Simulation summary

We ran r2SCAN+rVV10 on monoclinic gallium antimonate (GaSbO4) in P21/c, no. 14 and found that its calculated band gap is 2.02 eV.
When cubic Co4LuY in F-43m, no. 216 is calculated with r2SCAN, the calculated band gap is 0.00 eV.
When CsScO2 in Pna21 is calculated with GW (G0W0 from r2SCAN), the calculated band gap is 5.88 eV.
We ran HSE06 on rhombohedral AlGaO3 in R3m, no. 160 and found that its calculated band gap is 4.91 eV. Experiment gives AlGaO3 (alloy, R-3c) a band gap of 6.45 eV (film, XPS energy-loss onset).
We ran r2SCAN on rhombohedral thallium(I) nitrate (TlNO3) in R3m, no. 160 and found that its calculated band gap is 3.44 eV.
When Sn2SbTe2 in Immm is calculated with r2SCAN, the calculated band gap is 0.00 eV.
We ran r2SCAN on tetragonal CuNa5O2Te in P4/mmm, no. 123 and found that its calculated band gap is 1.89 eV.
When La2Ni2I in P21/m is calculated with r2SCAN+rVV10, the calculated band gap is 0.00 eV.
When orthorhombic ordered Hg2AsBr0.5Cl0.5 in Pmma, no. 51 is calculated with HSE06, the calculated band gap is 1.14 eV.
When half-Heusler AlLiSi is calculated with r2SCAN, the calculated band gap is 0.71 eV.
We ran HSE06 on trigonal GaHgI6Sc in P312, no. 149 and found that its calculated band gap is 1.49 eV.
When tetragonal copper(I) iodide is calculated with HSE06, the calculated band gap is 2.85 eV. Experiment gives CuI (F-43m) a band gap of 2.95 eV (298 K).